First-principles data

TaTi2Cr4Mo (Pmmm) by r²SCAN => average volume per atom 13.8 Å3/atom
InSe (C2/m) by HSE06+D3 => average volume per atom 28.2 Å3/atom
CuAg2NbS3Te (Cm), Cm ordered phase, 50% dissimilar pairs by GGA-PBEsol => average volume per atom 24.8 Å3/atom
alpha-Zn2V2O7 by GGA-PBEsol => average volume per atom 13.3 Å3/atom; vs observed: Zn2V2O7 (C2/m): volume 12.71 Å³/atom (diffraction)
Ni2Ge (P63/mmc) by GGA-PBEsol => average volume per atom 11.4 Å3/atom
MnCuSn (I4mm), at 8 GPa by SevenNet-l3i5 (machine-learned potential) (remark: doubtful: it relaxed to a cell whose proportions differ from the given one's by over 8%) => average volume per atom 14.9 Å3/atom
Li3Sn (Fm-3m) by PET-MAD-S 1.6 (machine-learned potential) => average volume per atom 17.6 Å3/atom
Mo2TiSe3Te3 (Cm) by r2SCAN+rVV10 => average volume per atom 23.9 Å3/atom
CsCl-type TiRu by PET-OMAD-S (machine-learned potential) => average volume per atom 14.1 Å3/atom; vs observed: volume 14.47 Å³/atom (diffraction)
ordered Ga0.75Al0.25P0.25As0.75 (Pmm2), +1.5% [100] uniaxial strain by GFN1-xTB (tight binding) => average volume per atom 23.2 Å3/atom
PtGe2O4 (P21/c) by LDA => average volume per atom 11.6 Å3/atom
HfPd3Te2Se6 (P1) by GGA-PBEsol => average volume per atom 21.6 Å3/atom
NbS2 (R-3m), +4.5% [1-100] uniaxial strain by r2SCAN+D3(BJ) => average volume per atom 20.4 Å3/atom
Ca3SiO (Imma) by r²SCAN => average volume per atom 20.9 Å3/atom; vs observed: Ca3SiO (Pnma): volume 20.98 Å³/atom (diffraction)
ordered Pd2Al1.5Ga1.5 (Pm), Pm ordered phase, 61% dissimilar pairs by GGA-PBEsol => average volume per atom 15.8 Å3/atom
Pd3In7 (Im-3m), +1.2% [001] uniaxial strain by GGA-PBEsol => average volume per atom 21.1 Å3/atom